Computed values

Formula & Space group & Case & Method & Calculated band-gap energy [eV] & observed \\
\hline
K5RbS6 & Amm2 & -3% biaxial strain in the (100) plane & DFT-PBE & 1.40 & - \\
TiSi₂O₆ & C2, no. 5 & - & DFT-PBEsol & 4.27 & - \\
2H-CuInO2 & P63/mmc & - & DFT-HSE06 & 1.53 & - \\
perovskite barium metastannate & - & P4mm starting geometry & HSE06@PBE & 2.51 & band gap 2.97 eV (cubic perovskite, single crystal, 300 K, STEM-EELS) \\
CdZn2S3 & Imm2 & - & HSE06@PBE & 2.56 & - \\
AlBAs₂ & I2₁2₁2₁, no. 24 & - & HSE06@PBE & 1.54 & - \\
Sc2InN3 & P-3m1 & +2.4% shear strain between [0001] and [1-100] & DFT-PBE & 0.47 & - \\
PbGeS2Se2 & - & sheet & HSEsol & 0.00 & - \\
SiGe & R3m & +1.6% biaxial strain in the (0001) plane & GW (G₀W₀@PBE) & 0.78 & Si0.5Ge0.5 (alloy, amorphous): optical gap 1.43 eV (film, hydrogenated a-Si,Ge:H, about 50 at.% Ge, magnetron sputtered, Tauc plot) \\
Pb2TiSnO6 & I4mm & +1.5% biaxial strain in the (001) plane & revPBE & 2.07 & - \\
lead palladium hafnium oxide (PbPdHfO₄) & I4mm, no. 107 & - & SCAN & 0.35 & - \\
Ge₂NBr & - & 2D slab & DFT-HSE06 & 1.26 & - \\
Sn₄SSeTe₂ & Pm, no. 6 & - & HSE06@PBE & 0.54 & - \\
indium gallium telluride (InGaTe₂) & I222, no. 23 & (010) plane strained biaxially by +1% & WC & 0.00 & - \\
cadmium zinc selenide (CdZnSe₂) & P4̄m2, no. 115 & (001) plane strained biaxially by +2% & HSE06@PBE & 1.65 & unstrained CdZnSe2 (alloy, F-43m): band gap 2.1 eV (experimental value quoted from Adachi's 2009 compilation) \\
hafnium(IV) silicate & F4̄3m, no. 216 & - & PBEsol+U & 4.91 & HfSiO4 (amorphous): band gap 6.0 eV \\
Hf2S3Se & P3m1 & - & LDA (VWN) & 0.35 & - \\
GaAl4P5 & Imm2 & +0.5% uniaxial strain along [010] & DFT-PBE & 1.61 & - \\
zinc-blende BP & F-43m & - & DFT (LDA) & 1.25 & band gap 2.0 eV (adamantine, 300 K) \\
Rh2O3(II)-type diindium trioxide & - & under biaxial strain of +1.5% in the (001) plane, other dimensions fixed & DFT (LDA) & 0.65 & unstrained In2O3 (bixbyite, Ia-3): band gap 2.7 eV (indirect, from optical absorption, approximate) \\
cesium silver yttrium chloride (Cs₂AgYCl₆) & Fm3̄m, no. 225 & (001) plane strained biaxially by -1% & HSE06@PBE & 5.41 & - \\
indium gallium aluminum antimonide (InGa₂AlSb₄) & Pmm2, no. 25 & under biaxial strain of -2.25% in the (100) plane, other dimensions fixed & DFT-PBEsol & 0.30 & - \\
Ru₂GeSi & Pmn2₁, no. 31 & - & DFT-PBEsol & 0.00 & RuSi0.5Ge0.5 (alloy, P213): band gap 0.2 eV (electrical transport) \\
SnSiO4 & C2221 & on the lattice of GeSiO4 & B3LYP & 4.87 & - \\
Zn₄S₃O & P4̄3m, no. 215 & - & HSE06@PBE & 2.17 & - \\
HfZrO4 & P-4m2 & +4.5% biaxial strain in the (001) plane & HSE06@PBE & 5.37 & - \\
TaYBr₂Cl₆ & P1, no. 1 & +1% uniaxial deformation along [001] & HSE06@PBE & 3.00 & - \\
hafnium titanate & C2/m, no. 12 & (010) plane strained biaxially by +3% & optB88-vdW & 2.66 & HfTiO4 (orthorhombic, Pbcn): optical gap 3.42 eV (film, as deposited, indirect allowed transition, XPS Hf:Ti 0.48:0.52, optical absorption) \\
Cd₂PbSSe₂ & Imm2, no. 44 & - & PBE0@PBE & 2.90 & - \\
lead zirconate titanate 50/50 & R3m, no. 160 & - & DFT-PBEsol & 2.54 & - \\
SnGe₂Se₃ & P3̄m1, no. 164 & (0001) plane strained biaxially by -0.5% & DFT-PBE & 0.00 & - \\
InAlScYN₄ & Cm, no. 8 & - & RPBE & 1.52 & - \\